r2SCAN run on calcium metavanadate (space group #162) finished: mean atomic volume = 12 A^3/atom
PBEsol run on intermetallic Ti5Fe3 (space group #65) finished: mean atomic volume = 13 A^3/atom
PBEsol run on In5AlP6 (space group Pm), +1.5% biaxial strain in the (010) plane finished: mean atomic volume = 25 A^3/atom
PET-MAD-S 1.6+D3(BJ) (machine-learned potential) run on C24H16S2 (space group #14), at 1 GPa finished: mean atomic volume = 9 A^3/atom [measured: C24H16S2 (P21/c) at ambient pressure: volume = 10.14 Å³/atom (293 K, diffraction)]
optB88-vdW run on Ti3Co2Al3 (space group P-62m) finished: mean atomic volume = 15 A^3/atom
SCAN run on zirconium ruthenium silicide (ZrRuSi) (space group #189) finished: mean atomic volume = 16 A^3/atom [measured: volume = 15.78 Å³/atom (diffraction)]
PBEsol run on Pd5Mg (space group P-62m) finished: mean atomic volume = 15 A^3/atom
PET-MAD-S 1.6 (machine-learned potential) run on RbGeCl3 (space group Cmcm) finished: mean atomic volume = 28 A^3/atom [measured: RbGeCl3 (P21/m): volume = 30.86 Å³/atom (diffraction)]
PBEsol run on Mo3Sb7 (space group Im-3m), -1% uniaxial strain along [001] finished: mean atomic volume = 22 A^3/atom
PBEsol run on Ga4NAs2P (space group #160) finished: mean atomic volume = 19 A^3/atom
MACE-MPA-0 (machine-learned potential) run on ordered Sn0.25Ge0.75Te (space group #166) finished: mean atomic volume = 28 A^3/atom
PET-OMat-S (machine-learned potential) run on indium gallium aluminum phosphide (In5GaAlP7) (space group #160), +1.2% isotropic strain within the (0001) plane finished: mean atomic volume = 25 A^3/atom
SevenNet-0 (machine-learned potential) run on Ba2HfOS3 (space group Immm), +1% biaxial strain in the (001) plane finished: mean atomic volume = 25 A^3/atom
PBEsol+SOC run on zirconium dodecaboride (space group #225) finished: mean atomic volume = 8 A^3/atom [measured: volume = 7.82 Å³/atom (293 K, diffraction)]
optPBE-vdW run on Ge2Bi2S5 (space group #164), +2.4% isotropic strain within the (0001) plane finished: mean atomic volume = 25 A^3/atom
MACE-MPA-0 (machine-learned potential) run on ordered Sn0.75Si0.25 (space group #51) finished: mean atomic volume = 31 A^3/atom
r²SCAN+D3(BJ)-ATM run on ferroelectric thiourea (CH4N2S) finished: mean atomic volume = 11 A^3/atom
PET-OMat-S (machine-learned potential) run on intermetallic TaNbZn4Tl2 (space group #123), -1% isotropic strain within the (110) plane finished: mean atomic volume = 17 A^3/atom
r2SCAN run on CoNi3SiGe (space group P3m1) finished: mean atomic volume = 11 A^3/atom
r²SCAN+D3(BJ) run on Mo10B4AsP (space group #97) finished: mean atomic volume = 12 A^3/atom
r2SCAN run on MgAgAs-type ErNiSb, +2% isotropic strain within the (110) plane finished: mean atomic volume = 21 A^3/atom [measured: unstrained ErNiSb (F-43m): volume = 20.55 Å³/atom (diffraction)]
vdW-DF-C09 run on barium cadmium oxide (Ba2CdO3) (space group #139) finished: mean atomic volume = 18 A^3/atom
HSE06 run on intermetallic ErZrCo2 (space group #225), -3% isotropic strain within the (110) plane finished: mean atomic volume = 17 A^3/atom
HSE06 run on intermetallic Gd3Cd7 (space group #65) finished: mean atomic volume = 24 A^3/atom
PBEsol run on bismuth trifluoride (space group #194) finished: mean atomic volume = 13 A^3/atom [measured: BiF3 (Fm-3m): volume = 12.09 Å³/atom (295 K, diffraction)]
PET-MAD-S 1.6+D3(BJ) (machine-learned potential) run on C8H8ClNO6 (space group #2) finished: mean atomic volume = 10 A^3/atom [measured: volume = 10.37 Å³/atom (223 K, diffraction)]
r2SCAN run on Pb2Zn2SSe3 (space group #156) finished: mean atomic volume = 29 A^3/atom
PBEsol run on intermetallic NiAgGa4 (space group #123), [001] axis strained uniaxially by -3% finished: mean atomic volume = 17 A^3/atom
r2SCAN run on iron aluminum silicide (Fe2Al2Si) (space group #164) finished: mean atomic volume = 13 A^3/atom
r2SCAN run on CsCl-type IrAl, [110] axis strained uniaxially by +3% finished: mean atomic volume = 14 A^3/atom
r²SCAN+rVV10 run on SnS2O8 (space group C2/m) finished: mean atomic volume = 13 A^3/atom
PBEsol run on Mo3Se4 (space group R-3) finished: mean atomic volume = 21 A^3/atom [measured: volume = 21.06 Å³/atom (diffraction)]